{"compound": "La2Au3Al4Ge", "space_group": "P-4m2", "method": "HSEsol+SOC", "density of states within about 0.2 eV of the Fermi level [states/eV per atom]": 0.310}
{"compound": "CaSiN2", "space_group": "P4/nmm", "method": "HSE06 hybrid DFT", "volume [Å³/atom]": 11.4, "experiment": "CaSiN2 (Pbca): volume = 12.11 Å³/atom (150 K, diffraction)"}
{"compound": "Hf2TaTiCr8", "space_group": "P-4m2", "method": "MACE-MPA-0 (machine-learned potential)", "bulk modulus [GPa]": 190}
{"compound": "PdAl2", "space_group": "Fm-3m", "system": "-1.5% biaxial strain in the (110) plane", "method": "DFT-LDA", "density of states within about 0.2 eV of the Fermi level [states/eV per atom]": 0.377, "mean Fermi velocity [10⁵ m/s]": 10.56, "energy relative to the unstrained cell [meV/atom]": 4.026, "mean in-plane stress, positive in tension [GPa]": -2.739}
{"compound": "chalcopyrite ZnGeP2", "space_group": "I-42d", "system": "-0.5% biaxial strain in the (110) plane", "method": "GGA-PBEsol", "hole mass (harmonic mean over directions) [m_e]": 0.199, "energy relative to the unstrained cell [meV/atom]": 0.603, "mean in-plane stress, positive in tension [GPa]": -0.912, "experiment": "unstrained ZnGeP2 (I-42d): hole mass = 0.5 m_e (260 to 430 K, transport)"}
{"compound": "C4H12Si", "space_group": "Pnma", "system": "at 6 GPa", "method": "r2SCAN+D3(BJ)", "hole mass (harmonic mean over directions) [m_e]": 1.344}
{"compound": "BaRhIrSn2", "space_group": "I-4m2", "system": "+2.4% biaxial strain in the (100) plane", "method": "DFT-LDA", "density of states within about 0.2 eV of the Fermi level [states/eV per atom]": 0.436}
{"compound": "FeGe2", "space_group": "I4/mcm", "method": "WC", "net magnetic moment [μB/atom]": 0.39}
{"compound": "Zr4SnC2Se", "space_group": "P-6m2", "method": "mBEEF", "remark": "doubtful: it includes the strain energy of another functional's geometry", "formation energy [eV/atom]": -1.09}
{"compound": "CaTi2In4", "space_group": "I4/mmm", "method": "r2SCAN meta-GGA", "volume [Å³/atom]": 22.1}
{"compound": "Hf2NbVN4", "space_group": "P-1", "system": "P-1 order with 80% unlike pairs", "method": "r2SCAN+SOC", "density of states within about 0.4 eV of the Fermi level [states/eV per atom]": 0.219}
{"compound": "Ca3Ag2Ga", "space_group": "P4/mmm", "system": "-1% biaxial strain in the (100) plane", "method": "r2SCAN meta-GGA", "lattice constant c [Å]": 11.25, "density [g/cm³]": 4.594, "mean distance to the nearest neighbour [Å]": 3.164, "shortest distance from Ag to its first shell of neighbours [Å]": 3.168, "longest distance from Ag to its first shell of neighbours [Å]": 3.178, "strain normal to the (100) plane [%]": 0.694}